With PET-MAD-S 1.6 (machine-learned potential), we obtain for yttrium gallium nitride (YGaN₂) (#115) an average volume per atom of 14.6 Å3/atom.
With r2SCAN, we obtain for 8H-SZn (+1.6% biaxial strain in the (0001) plane) a length of lattice vector a of 3.870 Å, a lattice parameter c of 24.67 Å, a D_calc of 4.045 g/cc, a mean nearest-neighbour (NN) spacing of 2.338 Å, a d_min(Zn–first shell) of 2.337 Å and a longest Zn–neighbour distance in the first coordination sphere of 2.357 Å. Measurements on unstrained SZn (8H, P63mc) find a = 3.82, c = 24.96 Å. Measurements on unstrained SZn (hexagonal, P63mc) find a density of 4.087 g/cm³ (298 K).
With LDA, we obtain for zinc tin oxide (ZnSn₇O₈) (#107) an average volume per atom of 16.6 Å3/atom.
Calculations on indium gallium selenide (InGa₃Se₄) (#8) (+0.8% biaxial strain in the (100) plane) with r²SCAN+D3(BJ) yield an electron effective mass m* of 0.13 m_e.
With PBEsol, we obtain for Ru₃Co intermetallic (#187) (+2% biaxial strain in the (0001) plane) (remark: doubtful) an electronic DOS in a window of about ±0.2 eV centered on the Fermi energy of 1.255 states/eV per atom, a Fermi velocity averaged over the Fermi surface of 3.445 10⁵ m/s, a strain energy E_s of 21.25 meV per atom and an average in-plane stress (tensile positive) of 12.86 GPa.
Calculations on C15 MgZn2 (Fd-3m) (started as R32) with PBE yield an electronic DOS in a window of about ±0.2 eV centered on the Fermi energy of 0.247 states/eV per atom and a total energy with respect to the P63/mmc structure of 2.00 meV per atom.
With r2SCAN, we obtain for RuIr intermetallic (#187) an electronic DOS in a window of about ±0.2 eV centered on the Fermi energy of 0.906 states/eV per atom and a Fermi velocity averaged over the Fermi surface of 5.388 10⁵ m/s.
With SevenNet-l3i5 (machine-learned potential), we obtain for lutetium germanide (LuGe₂) (#65) (+1% biaxial strain in the (100) plane) (remark: doubtful: it relaxed to a cell whose proportions differ from the given one's by over 8%) an average volume per atom of 20.5 Å3/atom.
Calculations on vanadium niobium sulfide (VNbS₄) (#187) with optB86b-vdW (remark: doubtful) yield a magnetic moment of 0.16 μB/atom.
With PBE, we obtain for LuScTa2O8 (P2) (-2.25% biaxial strain in the (001) plane) (remark: doubtful) a direction-averaged hole mass m_h (harmonic mean) of 2.589 m_e.
Calculations on mercury selenide (HgSe) (#154) with PET-OMat-S (machine-learned potential) (remark: without LO-TO splitting) yield a highest optical phonon frequency at Γ of 217 cm⁻¹. In experiments on HgSe (F-43m), the highest zone-centre phonon is 133 cm⁻¹ (90 K, Raman scattering).
With PBEsol, we obtain for molybdenum hafnium carbide (MoHf₂C₃) (#186) (+1.5% uniaxial strain along [11-20]) an average transverse strain of -0.714 %.
Calculations on Ga3Sb2As (P3m1) with r2SCAN yield a D_calc of 5.437 g/cc, a mean nearest-neighbour (NN) spacing of 2.554 Å, a length of lattice vector a of 4.236 Å, a lattice parameter c of 10.37 Å and an average Sb-site bond length (4 nearest neighbors) of 2.626 Å.
Calculations on RuNi intermetallic (#166) (-1% biaxial strain in the (0001) plane) with WC yield an electronic DOS in a window of about ±0.2 eV centered on the Fermi energy of 1.374 states/eV per atom.
With PBEsol, we obtain for niobium titanium oxide (NbTi₃O₈) (#21) (remark: doubtful: it includes the strain energy of another functional's geometry) a formation energy of -3.02 eV/atom.
Calculations on AuGa intermetallic (#62) with PBEsol yield an average volume per atom of 17.4 Å3/atom. As measured, it has a volume of 17.14 Å³/atom (diffraction).
Calculations on GdRu₂Pb₂ intermetallic (#139) with LDA yield a magnetic moment of 1.39 μB/atom.
Calculations on C₃NTi₄ (#221) with PBE yield a bulk elastic modulus of 258 GPa.
With PBEsol, we obtain for GaAlN2 (P4/mmm) (remark: without LO-TO splitting) a highest optical phonon frequency at Γ of 642 cm⁻¹.
With PBE, we obtain for scandium ruthenium iron carbide (Sc₂Ru₃Fe₃C₂) (#115) a calculated electronic band gap of 0.00 eV.
With PBE, we obtain for barium copper tungsten oxide (Ba₂CuWO₆) (#123) (P4/mmm order with 67% unlike pairs) (remark: doubtful) an electronic DOS in a window of about ±0.4 eV centered on the Fermi energy of 0.233 states/eV per atom.
With LDA, we obtain for tin germanide (SnGe) (#186) (+2.4% uniaxial strain along [0001]) a calculated electronic band gap of 0.00 eV.
With PBE, we obtain for Al₂BIn₃N₆ (#157) (-0.5% uniaxial strain along [0001]) a strain energy E_s of 0.324 meV per atom and a uniaxial tensile stress (negative in compression) of -1.593 GPa.
Calculations on NbSe₂TaTe₂ (#156) with PBE+D3(BJ) yield an average volume per atom of 23.5 Å3/atom.